tetragonal PtSnS4 (space group P-4m2) (+2% uniaxial strain along [001]) was studied in PBEsol, where its V/N equals 21.9 Å³/atom.
BaPtGe (space group P213) was studied in r²SCAN, where its V/N equals 26.1 Å³/atom. As measured, it has a volume of 25.59 Å³/atom (diffraction).